In4AlP3Sb2 (space group R3m) by DFT (PBEsol) => atomic volume 27.8 A^3/atom
Na2CuAgCo4O8 (space group P-1) by DFT (PBEsol) (remark: doubtful: it relaxed to a cell whose proportions differ from the given one's by over 8%) => atomic volume 9.5 A^3/atom
Mo$_{6}$IrNi (space group Pm-3, no. 200) by SevenNet-0 (machine-learned potential) => atomic volume 15.4 A^3/atom
Ti$_{2}$Nb$_{2}$C$_{3}$N (space group I4/mmm, no. 139) by DFT (PBEsol) => atomic volume 10.4 A^3/atom
Fe3Ge (space group Pm-3m) by PET-OMat-S (machine-learned potential) => atomic volume 12.0 A^3/atom; vs observed: Fe3Ge (P63/mmc): volume 12.21 Å³/atom (diffraction)
tetragonal zircon BiVO$_{4}$ (space group I4$_{1}$/amd, no. 141) by PBE+U => atomic volume 15.2 A^3/atom; vs observed: volume 14.63 Å³/atom (diffraction)
SnSi$_{4}$Ge$_{11}$ (space group Pm, no. 6) by GFN1-xTB (tight binding) => atomic volume 24.1 A^3/atom
SrPd$_{2}$AsP (space group Fmm2, no. 42) by SCAN => atomic volume 18.5 A^3/atom
Cd$_{2}$SSe (space group Pmn2$_{1}$, no. 31) by PET-OMAD-S (machine-learned potential) => atomic volume 26.4 A^3/atom
Rb$_{8}$SnGeS$_{8}$ (space group F-43m, no. 216) by DFT (PBEsol) => atomic volume 32.3 A^3/atom
CrReO$_{4}$ (space group P-43m, no. 215) by r2SCAN meta-GGA => atomic volume 14.0 A^3/atom; vs observed: CrReO4 (C2/m): volume 10.23 Å³/atom (diffraction)
Y2PtPdBi2 (space group R3m) by DFT (PBEsol) => atomic volume 24.3 A^3/atom
orthorhombic ZnSb by DFT-LDA => atomic volume 23.5 A^3/atom; vs observed: volume 24.41 Å³/atom (diffraction)
YFeNi$_{3}$Pt (space group P-6m2, no. 187) by SevenNet-0 (machine-learned potential) => atomic volume 14.9 A^3/atom
YSc$_{4}$N$_{5}$ (space group C2/m, no. 12) by DFT (PBE) => atomic volume 12.2 A^3/atom
In3GaO6 (space group R3) by SevenNet-0 (machine-learned potential) => atomic volume 12.4 A^3/atom